First-principles data

In experiments on CdS (F-43m), the volume is 24.81 Å³/atom (diffraction). PBEsol gives CdS (space group R3m) a cell volume per atom of 24.7 Å3/atom.
PBEsol predicts that CuHfMoTi (space group P4mm) has a density of states N(E) averaged over approximately EF ± 0.4 eV of 0.898 states/eV per atom.
MACE-MPA-0 (machine-learned potential) gives Ga2MnO8W (space group Cmmm) a cell volume per atom of 10.7 Å3/atom.
r2SCAN+SOC gives a zinc-on-palladium substitution in GaInNb2Pd4 (space group Pmmm) (1 in 16) (remark: doubtful: it includes the strain energy of another functional's geometry) a substitution energy of 0.87 eV.
N12-SX predicts that a neutral oxygen-site vacancy (site 3 of 9) in anhydrous phase B-type Ge5Mg14O24 (86-atom cell) has a calculated max. energy gap near EF of 4.120 eV and a calculated gap between the highest occupied and lowest unoccupied levels of 4.120 eV.
PBEsol predicts that Al6CuLa2Si4 (space group R-3m) has an E_f of -0.37 eV/atom.
HSE06 gives ZrWSi (space group Pnma) a calculated Eg of 0.00 eV.
SCAN+rVV10 gives La3NZn (space group R-3c) a density of states N(E) averaged over approximately EF ± 0.2 eV of 0.433 states/eV per atom.
r2SCAN predicts that the (11-20) surface of SrCaZn2Si2 (space group P-3m1) (8.4 Å film) has an electron affinity (EA) of 3.08 eV.
r2SCAN gives the (100) BiIn3Sn surface (space group C2/m) (11.4 Å film) an E_vac − EF of 4.05 eV.
Experiment gives MgO2 (Pa-3) an optical gap of 4.41 eV (nanostructure, UV-Vis absorption). HSE06 gives MgO2 (space group Pa-3) a calculated max. energy gap near EF of 6.566 eV and a calculated gap between the highest occupied and lowest unoccupied levels of 6.566 eV.
PBEsol predicts that the (10-10) surface plane of cesium dibromoiodate(I) (CsIBr2) (space group R-3m) (3.7 Å film) (remark: doubtful: a label or description may not fit the structure that was computed) has a surface formation energy of 0.08 J/m2.
HISS predicts that the (001) MnO5Se2 surface (space group C2/c) (12.7 Å film) has a total magnetic moment per atom of 0.62 μB/atom.
PBEsol gives a neutral silicon-site vacancy (site 5 of 6) in GeSi6Sn3 (space group Cm) (30-atom cell) a density of states N(E) averaged over approximately EF ± 0.4 eV of 0.231 states/eV per atom.
r2SCAN gives CoNb3S6 (space group P6322) a density of states N(E) averaged over approximately EF ± 0.4 eV of 0.418 states/eV per atom.
HSE06 predicts that the (101) Rb4SSe surface (space group P4/mmm) (4.5 Å film) has a surface formation energy of 0.15 J/m2.